DFT results

We ran PBE on Ba1 Cu2 Se4 Sn1 [Ama2, no. 40] (biaxially strained by -2% in the (001) plane) and found that its cell volume per atom is 26.8 A^3/atom. Experiment gives unstrained Ba1 Cu2 Se4 Sn1 (Ama2) a volume of 26.37 Å³/atom (298 K, diffraction).